Simulation summary

formula & space group & case & theory & remark & result & expt. \\
\hline
Ca2MnGe2O8 & P4bm, #100 & - & r²SCAN & - & highest spin moment of any atom 2.630 μB & - \\
cubic perovskite STO & - & - & PBE & - & bulk modulus 171 GPa & bulk modulus 174.1 GPa (adiabatic) \\
Sr2ZrTiO6 & P4/mmm & at 6 GPa & WC & - & electron effective mass m* 0.57 m_e & - \\
YHg & Pm-3m, #221 & - & r²SCAN & - & atomic volume 25.5 Å3/atom & volume 24.96 Å³/atom (diffraction) \\
Pb2HfSnS6 & Pmm2, #25 & - & PBE & - & formation energy per atom -0.66 eV per atom & - \\
Sr2RuMnO6 & I4/m & - & r²SCAN & - & total magnetic moment per atom 0.10 μB/atom & - \\
tin monosulfide & - & two-dimensional structure, strained -1.5% along both in-plane axes & PBE & - & electron affinity χ 3.13 eV & - \\
BiTaO4 & Cmmm & started as P2/m & PBE & doubtful: it includes the strain energy of another functional's geometry & energy difference ΔE with respect to the Cmmm phase -0.04 meV per atom & - \\
cobalt monogermanide & R-3m, #166 & biaxially strained by +1% in the (11-20) plane & PBEsol & - & atomic volume 12.4 Å3/atom & - \\
ordered Ga0.5Al1.5O3 & R3, #146 & -2% uniaxial deformation along [0001] & PBE0@PBE & - & calculated energy gap 7.03 eV & Ga0.5Al1.5O3 (alloy, R-3c): band gap 7.88 eV (film, XPS energy-loss onset) \\
ordered NbS0.75Te1.25 & Pm, #6 & - & r2SCAN+D3(BJ) & - & ρ 6.183 g/cm3; average nearest-neighbor distance 2.601 Å; a 6.115 Å; lattice constant b 3.551 Å; c lattice constant 13.70 Å; interaxial angle β in the conventional cell 93.01 degrees & - \\
Fe5Pt3Ni2 & P4/mmm, #123 & -0.75% uniaxial deformation along [100] & PBEsol & - & atomic volume 12.5 Å3/atom & - \\
K2PtC2 & P-3m1 & - & PW91 & doubtful & directional harmonic mean hole mass ⟨1/mh*⟩⁻¹ 0.497 m_e & - \\
lithium magnesium nitride & Pnma, #62 & biaxially strained by -1.5% in the (100) plane & PBEsol & - & atomic volume 10.1 Å3/atom & - \\
ordered Mg0.8Hg0.2O & Immm, #71 & - & SevenNet-l3i5+D3(BJ) (machine-learned potential) & - & formation energy per atom -2.21 eV per atom & - \\
tungsten ditelluride & - & two-dimensional structure, strained +3% along both in-plane axes & WC & without LO-TO splitting & highest Γ-point phonon frequency 233 1/cm & - \\